First-principles data

* YScO3 (P63/mmc): LDA (remark: doubtful: it includes the strain energy of another functional's geometry) formation energy -3.93 eV/atom
* orthorhombic ScTaO₄ (Cmmm, No. 65): WC calculated E_g 2.53 eV
* monoclinic RuPtNi₂Ge₄ (Pm, No. 6): MACE-MPA-0 (machine-learned potential) formation energy -0.34 eV/atom
* rhombohedral Bi₂ScFeO₆ (R3, No. 146), m/n superlattice, m = 2, n = 2: PBE volume 13.6 A^3/atom
* CuAl₂S₄, two-dimensional (2D) nanosheet, two monolayers in the same orientation, sulfur above copper: PBE+D3(BJ) (remark: doubtful) work function 6.62 eV
* Bi2Te3, sheet, two layers, turned 180°, Te over a deeper Te: MACE-MPA-0+D3(BJ) (machine-learned potential) interlayer binding energy E_b of the two sheets 0.464 J/m²
* Cd₂AsBr, two-dimensional (2D) nanosheet: LDA+SOC (remark: doubtful: it includes the strain energy of another functional's geometry) formation energy -0.27 eV/atom
* cubic Li₂AgBi (F-43m, No. 216): revTPSS (remark: doubtful: it includes the strain energy of another functional's geometry) formation energy -0.34 eV/atom
* cubic CeO₂: mBJ (remark: doubtful) effective mass of electrons 4.15 m0
* monoclinic Co₄AgAuZn₂ (P2/m, No. 10), m/n superlattice, m = 1, n = 1: LDA formation energy 0.19 eV/atom
* ZrTiS4 (P-3m1): LDA B_0 48 GPa
* tetragonal NbW (P4/mmm, No. 123), m/n superlattice, m = 3, n = 3: PW91 mean density of states in a window of roughly ±0.4 eV centred on E_F 0.664 states/eV per atom
* monoclinic InAlGaN₂Sb (Cm, No. 8), m/n superlattice, m = 1, n = 1: MACE-MPA-0 (machine-learned potential) volume 17.7 A^3/atom
* Zn2STe (P-4m2): PBE (remark: doubtful: it includes the strain energy of another functional's geometry) formation energy -0.64 eV/atom
* hexagonal Ba₃PBi (P6₃/mmc, No. 194): PET-OMat-S+D3(BJ) (machine-learned potential) formation energy -0.85 eV/atom
* β-SrSi2 (I41/amd): PBE formation energy -0.36 eV/atom; vs experiment: formation enthalpy = -120.9 kJ/mol, or -0.4177 eV/atom (298 K, Knudsen effusion mass spectrometry and weight loss)
* rhombohedral ZnAlPS (R3m, No. 160): BLYP harmonic average of the effective mass of holes over crystal directions 0.363 m0
* WTe2, sheet: PBE conduction band minimum below the vacuum level 3.56 eV
* rhombohedral LaAlO₃ (R-3c, No. 167): SevenNet-0 (machine-learned potential) formation energy -3.34 eV/atom; vs experiment: formation enthalpy = -3588 kJ/mol for La2Al2O6 (298 K)
* SnGeSi2O8 (Pm), 2 + 2 superlattice: PBEsol harmonic average of the effective mass of holes over crystal directions 1.416 m0
* tetragonal Ba₄BiSb (I4mm, No. 107), m/n superlattice, m = 1, n = 1: SCAN mean density of states in a window of roughly ±0.4 eV centred on E_F 0.532 states/eV per atom
* Li2MgAg (P4/mmm), 1 + 1 superlattice: PBEsol formation energy -0.15 eV/atom
* tetragonal MnFeNi₂ (I4/mmm, No. 139): PET-OMat-S (machine-learned potential) volume 11.3 A^3/atom
* wurtzite AlAs (P63mc): rev-vdW-DF2 C44 31.74 GPa
* Fe2CoNi2 (Cm): RPBE net magnetic moment μ 1.65 Bohr magnetons per atom
* monoclinic ordered TiS₀.₅SeTe₀.₅ (Pm, No. 6): HSE06 calculated E_g 0.46 eV
* tetragonal FePdNiPt (P4/mmm, No. 123), m/n superlattice, m = 2, n = 2: LDA net magnetic moment μ 1.09 Bohr magnetons per atom
* hexagonal WS₂ (P6₃/mmc, No. 194): PBE+D3(BJ) unit cell dimension a 3.154 Å, unit cell dimension c 12.14 Å, theoretical density 7.873 g/cm³, nearest-neighbor distance averaged over all atoms 2.407 Å, average distance d_avg from S to the 3 nearest atoms 2.407 Å; vs experiment: a = 3.153, c = 12.323 Å (2H), density = 7.5 g/cm³ (tungstenite, hexagonal, 283 K)
* rutile VO₂: r2SCAN mean density of states in a window of roughly ±0.4 eV centred on E_F 0.467 states/eV per atom, spin polarization P close to the Fermi level 99.59 %, largest atomic spin magnetic moment 1.118 μ_B
* Mg2RbAgF6 (P4/mmm), 2 + 2 superlattice: PBEsol effective mass of electrons 0.72 m0
* VNbCN (Pm): PBEsol volume 9.8 A^3/atom
* hexagonal WRu₂Co (P-6m2, No. 187): revPBE net magnetic moment μ 0.44 Bohr magnetons per atom